DFT results

PET-OMat-S (machine-learned potential) predicts that Ag2MnGeSe4 (space group I-42m) (remark: not the ground state) has a formation energy per atom of -0.1 eV/atom.

DFT (PBEsol) gives Pd4GeSi3 (space group Pm) a lattice parameter a of 5.643 Å, a cell parameter along the b axis of 3.438 Å, a c-axis length of 6.135 Å, a mass per unit volume of 8.128 g/cm^3, an avg. NN distance rNN of 2.445 Å and a lattice parameter β (conventional cell) of 90.05 deg.

vdW-DF2 predicts that InGa3Se3S (space group P3m1) (+3% uniaxial strain along [1-100]) has a calculated band gap of 0.2 eV.

RPBE predicts that TiVC2 (space group P4/mmm) has a formation energy per atom of -0.6 eV/atom.

SevenNet-l3i5 (machine-learned potential) gives Sn5C4Ge (space group R3m) (remark: doubtful: it includes the strain energy of another functional's geometry) a formation energy per atom of 0.7 eV/atom.

HSE06@PBE gives an atomically thin sheet of Bi2SeTe2 (-1% uniaxial strain in its plane, at right angles to a shortest lattice vector) (remark: doubtful: the k-points may have missed a band edge, or a crossing of bands) a calculated band gap of 1.5 eV.

DFT-LDA predicts that rock-salt InP (space group Fm-3m) has a density of electronic states g(E) within roughly 0.2 eV on either side of the Fermi level of 0.536 states/eV per atom, a mean Fermi velocity ⟨vF⟩ of 7.659 10⁵ m/s, a polycrystalline shear modulus in the Voigt-Reuss-Hill approximation of 41.78 GPa, an E_VRH of 108.2 GPa and an energy difference ΔE with respect to the zincblende phase of 171.2 meV/atom. Measurements on InP (F-43m) find a shear modulus of 34 GPa and a Young's modulus of 95 GPa (polycrystal).

PET-MAD-S 1.6 (machine-learned potential) predicts that SnAl2 (space group P-3m1) has a formation energy per atom of 0.2 eV/atom.

DFT (PBE) gives Ca2TiRuO6 (space group Fm-3m) a mean atomic volume of 12 A^3/atom.

rev-vdW-DF2 gives W3MoSSe7 (space group P3m1) (+2% biaxial strain in the (0001) plane) a lattice parameter a of 3.350 Å, a c-axis length of 25.76 Å, a mass per unit volume of 8.173 g/cm^3, an avg. NN distance rNN of 2.537 Å, a min. S–1NN distance of 2.450 Å and a longest S bond length in the first coordination shell of 2.450 Å.

DFT (PBEsol) predicts that NaLaZr2O6 (space group Imm2) (+2% uniaxial strain along [010]) has a strain energy of 3.597 meV/atom and a uniaxial tensile stress (negative in compression) of 4.477 GPa.

r2SCAN+D3(BJ) gives moissanite-6H (SiC) (started as P63mc (form 2)) a mean atomic volume of 10 A^3/atom. In experiments on it, the volume is 10.36 Å³/atom (6-layer polytype, diffraction).

DFT (PBEsol) gives AgSbS2 (space group R3m) (remark: doubtful) a mean electronic dielectric constant ε∞ of 14.49 and a static refractive index n(0) averaged over directions of 3.807.

r2SCAN meta-GGA predicts that InSnTe2 (space group P4/mmm) (+1% biaxial strain in the (001) plane, other dimensions held) has a density of electronic states g(E) within roughly 0.2 eV on either side of the Fermi level of 0.386 states/eV per atom, a mean Fermi velocity ⟨vF⟩ of 6.421 10⁵ m/s, a strain energy of 2.002 meV/atom and a mean in-plane normal stress in the tension-positive convention of 1.073 GPa.

DFT (PBEsol) predicts that Hf3NbS8 (space group I-42m) (remark: doubtful) has a density of electronic states g(E) within roughly 0.4 eV on either side of the Fermi level of 0.345 states/eV per atom.

PET-OMAD-S (machine-learned potential) predicts that PdSi (space group Pmmn) (at 8 GPa) has a mean atomic volume of 13 A^3/atom. Experimentally, PdSi (Pnma) at ambient pressure has a volume of 14.51 Å³/atom (diffraction).

DFT (PBEsol) predicts that Ca4ZrO6 (space group R-3c) (remark: doubtful) has an effective mass of electrons of 1.36 mₑ.

non-SCC DFTB (tight binding) predicts that SiO2 (space group P6_222) (at 6 GPa) has a mean atomic volume of 13 A^3/atom. In the lab, SiO2 (P6222) at ambient pressure shows a volume of 13.23 Å³/atom (diffraction).

PBEsol+D3(BJ) gives KNO2 (space group Imm2) (remark: doubtful: it includes the strain energy of another functional's geometry) a formation energy per atom of -1.1 eV/atom. When KNO2 (orthorhombic) is measured, the formation enthalpy is -369.82 kJ/mol (298.15 K).

DFT-LDA predicts that cubic double perovskite Ba2YBiO6 has a calculated band gap of 2.0 eV.

DFT-LDA gives InGaScAlO6 (space group R3) an effective mass of electrons of 0.35 mₑ.

DFT (PBE) gives Cd3NSb (space group Pmmm) a mean atomic volume of 22 A^3/atom.

r2SCAN meta-GGA predicts that Au2CuSn3 (space group Cm) (-2% biaxial strain in the (010) plane) has a lattice parameter a of 12.85 Å, a cell parameter along the b axis of 4.414 Å, a c-axis length of 8.970 Å, a mass per unit volume of 10.62 g/cm^3, an avg. NN distance rNN of 2.667 Å and a min. Au–1NN distance of 2.582 Å.

PW91 predicts that Rb2MgC2O6 (space group R-3m) has a calculated band gap of 4.3 eV.

MEAM (force field) gives MnFe2Ni9 (space group P-3m1) (+1.5% biaxial strain in the (0001) plane) a mean atomic volume of 11 A^3/atom.

DFT (PBE) gives tetragonal SrHfO3 (+1.5% biaxial strain in the (001) plane) a mean in-plane normal stress in the tension-positive convention of 4.261 GPa.

DFT (PBEsol) predicts that EuO (space group R3m) (remark: not the ground state) has a mass per unit volume of 7.139 g/cm^3, an avg. NN distance rNN of 2.329 Å, a lattice parameter a of 3.800 Å, a c-axis length of 9.372 Å and an average Eu-site bond length (4 nearest neighbors) of 2.332 Å. In the lab, EuO (B1 (NaCl), Fm-3m) shows a density of 8.122 g/cm³.

DFT-LDA gives In2GaAs2Sb (space group P3m1) a density of electronic states g(E) within roughly 0.2 eV on either side of the Fermi level of 0.070 states/eV per atom.

DFT (PBE) predicts that SiGe (space group I-4m2) has a formation energy per atom of 0.3 eV/atom.

SevenNet-l3i5 (machine-learned potential) gives rock salt ZnO (-1% biaxial strain in the (111) plane) a strain energy of 1.857 meV/atom and a mean in-plane normal stress in the tension-positive convention of -2.945 GPa.

r2SCAN meta-GGA predicts that TiOHCl (space group Pmm2) (+1.6% biaxial strain in the (001) plane) has a calculated band gap of 0.0 eV.

PET-OMat-S (machine-learned potential) gives Ti6VC2N5 (space group R3m) a formation energy per atom of -1.4 eV/atom.